First-principles data

* AlNi3Pt4 (#139): HSE06 density of states within about 0.4 eV of the Fermi level 0.310 states/eV per atom, spin polarisation near the Fermi level -38.14 %, highest zone-centre vibration of the computed cell 271.7 cm⁻¹, largest spin moment on one atom 1.288 μB
* K4SiGeAs4 (#23): HSE06 density 3.026 g/cm³, mean distance to the nearest neighbour 2.806 Å, lattice constant a 6.490 Å, lattice constant b 7.045 Å, lattice constant c 13.36 Å, mean distance from Si to its 4 nearest neighbours 2.385 Å
* Rb2SCl6 (#225), uniaxially strained by +1% along [111]: r2SCAN volume 28 Å³ per atom
* BaNiO3 (#186), uniaxially strained by +3% along [11-20], zero transverse strain: HSE06 calculated band gap 3.2 eV
* BaSi2 (#212), biaxial ε∥ = +1%, (111) plane: LDA volume 24 Å³ per atom; vs measured: unstrained BaSi2 (P-3m1): volume = 25.20 Å³/atom (diffraction)
* Zn4SSe2Te (#38): MS0 hole mass (harmonic mean over directions) 0.261 m_e
* LuTaN2O (#46): optB86b-vdW electron effective mass 0.51 electron masses
* Ba3Ag2Cd2As4 (#164): r2SCAN formation energy -0.9 eV per atom
* Ca3In6BiSb2 (#12): HISS calculated band gap 0.0 eV
* 27R-SiC: LDA calculated band gap 2.0 eV; vs measured: SiC (4H): band gap = 3.2 eV (approximate value)
* Pb3Sn2SeTe4 (#107), uniaxially strained by +1.2% along [100]: LDA volume 31 Å³ per atom
* Cd4ZnGa (P4/mmm): TM density of states within about 0.2 eV of the Fermi level 0.321 states/eV per atom